compound & space group & system & measured & theory & result \\
\hline
CuCd2InSe4 & I-42m & - & - & r2SCAN+rVV10 & energy of formation -0.62 eV/atom \\
silver(II) fluoride (AgF$_2$) & I-4m2 & - & AgF2 (Pbca): formation enthalpy = -86 kcal/mol (298 K) & r2SCAN & energy of formation -1.16 eV/atom \\
AcBeSi & P6$_3$/mmc & - & - & r2SCAN & bulk modulus 75 GPa \\
LiMnTiO$_4$ & C2/c & - & - & r2SCAN+U & calculated band gap 1.51 eV \\
RbZnP & P6$_3$/mmc & - & - & LAK & net moment 0.00 μB/atom \\
LaBiO$_2$Te & P3m1 & - & - & HSE06 & calculated band gap 2.07 eV \\
Li$_6$MoAs$_3$ & C2/m & - & - & r2SCAN & net moment 0.00 μB/atom \\
KFe$_3$O$_6$·2H$_2$O & P1 & - & - & r2SCAN+U & density 3.45 g/cm³; energy above competing phases 79 meV/atom \\
CsInO$_2$ & R-3m & - & - & r2SCAN & volume 17.0 Å³/atom \\
LiFe2F6 & Cmmm & ion: Li, by: vacancy, directions: 1 & - & a learned potential (on structures that it relaxed and DFT didn't) & migration barrier for Li by vacancies along the easiest path, by a learned potential 0.52 eV \\
La$_2$ZnCoO$_6$ & R-3 & - & - & r2SCAN & calculated band gap 0.88 eV \\
LiIn2SbO6 & Pmn21 & - & - & r2SCAN & volume 12.2 Å³/atom \\
NH$_4$B$_5$O$_8$·4H$_2$O & I-4 & - & B5H12NO12 (Aea2): volume = 9.50 Å³/atom (93 K, diffraction) & r2SCAN+rVV10 & volume 11.4 Å³/atom \\
K$_2$HfI$_6$ & I4/m & - & - & r2SCAN+rVV10 & volume 40.3 Å³/atom \\
PrNi2Ge2 & I4/mmm & - & - & PBE & energy of formation -0.68 eV/atom \\
GdNiAl & P-62m & - & - & r2SCAN & largest atomic moment 7.11 μB; magnetisation 1.56 T; size of the spin polarisation at Fermi level 5 %; lead of parallel spins over the best other order 0.0 meV per magnetic atom \\